Q: What does WC give for Ti2MoNi (No. 123)?
A: The density of states within about 0.2 eV of the Fermi level is 0.936 states/eV per atom and the mean Fermi velocity is 2.919 10⁵ m/s.

Q: What does SevenNet-l3i5 (machine-learned potential) give for GdCuMnGe2 (No. 119) (-3.6% biaxial strain in the (100) plane)?
A: The volume is 16.9 Å³/atom.

Task: estimate the PBEsol+DMFT result for NbP2 (No. 12).
Answer: largest lasting moment of a d shell in the paramagnet 0.053 μB, largest instantaneous moment of a d shell 1.696 μB and mass enhancement of the quasiparticles 1.045

Q: What does LDA give for Lu2SnN (No. 166)?
A: The energy of formation is -1.42 eV/atom.

Task: estimate the GGA-PBEsol result for ZrZn6 (Fm-3m).
Answer: volume 17.8 Å³/atom

Q: What does r²SCAN+rVV10+SOC give for trigonal BaSi2 (P-3m1) (+0.75% biaxial strain in the (10-10) plane)?
A: The density of states within about 0.2 eV of the Fermi level is 0.288 states/eV per atom, the mean Fermi velocity is 5.667 10⁵ m/s, the energy relative to the unstrained cell is 0.681 meV/atom and the mean in-plane stress, positive in tension is 0.713 GPa.

Q: What does optB88-vdW give for SrZnInGa2 (No. 44)?
A: The calculated band gap is 0.00 eV.

Task: estimate the N12 result for La4PAsSb2 (No. 10).
Answer: energy of formation -1.30 eV/atom

Task: estimate the HSE result for Si4Ge3C (No. 8).
Answer: density of states within about 0.4 eV of the Fermi level 0.030 states/eV per atom and energy of mixing from SiGe and SiC in the C2/m structure 166.5 meV/atom

Q: What does HSE12s give for NbO (No. 221) (-0.5% uniaxial strain along [111])?
A: The calculated band gap is 0.00 eV.
In experiments on unstrained NbO (Pm-3m), the band gap is 0 eV (a metal, no gap).

Q: What does MACE-MPA-0+D3(BJ) (machine-learned potential) give for LiC2N3 (No. 63) (remark: without LO-TO splitting)?
A: The top optical phonon is 2272 cm-1.

Q: What does WC give for TaW4N5 (No. 38)?
A: The density of states within about 0.2 eV of the Fermi level is 0.444 states/eV per atom.

Q: What does GGA-PBEsol give for ScAu5 (No. 189)?
A: The volume is 17.3 Å³/atom.

Task: estimate the rev-vdW-DF2 result for HfZr2Se3S3 (P1).
Answer: energy of mixing from HfZr2Se6 and HfZr2S6 in the P-31m structure 2.944 meV/atom

Task: estimate the GGA-PBEsol result for In3Ga3P4Sb2 (No. 156).
Answer: lowest optical phonon at the zone centre (negative if imaginary) 25.55 cm⁻¹

Task: estimate the LDA+SOC result for Mg3NbN3 (No. 63).
Answer: energy of formation -0.98 eV/atom